DFT results

According to PBEsol, YAg3Ge (P4mm) has a ρλ perpendicular to the c-axis of 14.57 10⁻¹⁶ Ω m², a ρ × λ parallel to the c axis of 12.14 10⁻¹⁶ Ω m² and a Poisson's ratio (Hill) of 0.380.

At the MVS level, Na2ZrO3 (Cmmm) shows an effective mass of electrons of 0.76 m_0.

At the PBEsol level, Li2GeSe3 (Cc) shows a hole effective mass (harmonic mean over directions) of 0.532 m_0, an arithmetic mean of the Voigt and Reuss shear moduli of 11.04 GPa, an isotropic Young's modulus in the Voigt–Reuss–Hill (VRH) scheme of 29.41 GPa, a Poisson's ratio (Hill) of 0.331 and a v_L (polycrystal) of 3.372 km s⁻¹.

According to PBEsol, LiCl (P6_3/mmc) has an orientationally averaged electronic relative permittivity ε_r,∞ of 2.645, an orientationally averaged refractive index in the long-wavelength limit of 1.626 and an optical anisotropy Δn (n_e − n_o) of 0.060. In experiments on LiCl (NaCl structure, Fm-3m), the electronic permittivity is 2.75 (290 K). In experiments on LiCl (NaCl type, Fm-3m), the refractive index is 1.662 (at 589 nm, 291 K).

According to EAM (force field), D0c Pt3Al (remark: doubtful) has a cell volume per atom of 15.0 Å^3/atom.

According to r²SCAN, ScTiNO2 (I2_12_12_1) has a theoretical smallest direct gap of 2.045 eV.

At the r²SCAN level, Sr3CaMg2Se6 (C2) shows a cell volume per atom of 26.7 Å^3/atom.

At the PBEsol level, SrCaAuAg (F-43m) shows a softest optical mode frequency at q = 0 (negative if unstable) of 49.93 cm-1, an electron-phonon coupling constant λ of 0.400 and an electronic mean free path at T = 300 K of 7.575 nm.

According to LDA, NbIrSi (F-43m) (on the lattice of NbIrGe) has a softest optical mode frequency at q = 0 (negative if unstable) of 222.8 cm-1.

According to PET-OMat-S+D3(BJ) (machine-learned potential), ordered GaTe0.5S0.5 (P6_3mc) has a softest optical mode frequency at q = 0 (negative if unstable) of 17.38 cm-1.

According to HSEsol, Ba6HfO8 (Fm-3m) (at 4 GPa) has a theoretical smallest direct gap of 3.834 eV.

According to LDA, SrLi3 (Pm-3m) (remark: doubtful: the cell and its end members may not have kept one structure) has a ΔE_mix vs. Fm-3m Sr and Fm-3m Li of 123.7 meV per atom.

At the r²SCAN level, In3AlGaSb5 (Cm) shows a cell volume per atom of 32.6 Å^3/atom.

At the SOGGA level, ZnInGaTe4 (I-4) shows a cell volume per atom of 30.5 Å^3/atom.

According to BLYP+D3(BJ), Cs2Na2HgSb2 (R-3m) has a softest optical mode frequency at q = 0 (negative if unstable) of 18.08 cm-1.

At the MACE-MPA-0 (machine-learned potential) level, Ti4AuAsO2 (P-6m2) (remark: doubtful: it relaxed to a cell whose proportions differ from the given one's by over 8%) shows a formation energy from the elements of -1.51 eV/atom.

At the r²SCAN level, SrFeN (P4/nmm) shows a net spin moment of 1.02 μB/atom.

At the LDA level, InAl7N5AsP2 (Pm) shows an energy relative to the composition-weighted average of InAl7N5P3 and InAl7N5As3 in their Pm forms of -4.271 meV per atom.

At the PBEsol level, Ba2Mg2SeS3 (Pmm2) (+2% uniaxial strain along [001]) shows an energy difference ΔE with respect to the unstrained lattice of 2.494 meV per atom and an applied uniaxial stress (σ > 0 for tension) of 1.548 GPa.

According to r²SCAN, WTiSn2S8 (C2/m) has a mean Sn–neighbor distance (6 nearest neighbors) of 2.600 angstrom.

According to r²SCAN, SrCaNI (R-3m) has a cell volume per atom of 24.8 Å^3/atom.

According to r²SCAN, Cs3NaTe (Pm-3m) has an effective mass of electrons of 0.32 m_0.

At the PBEsol level, Hf3CO2 (Immm) shows a formation energy from the elements of -1.95 eV/atom.

At the LDA level, tetragonal SiS2 shows a cell volume per atom of 20.6 Å^3/atom. Experiment gives it a volume of 21.34 Å³/atom (diffraction).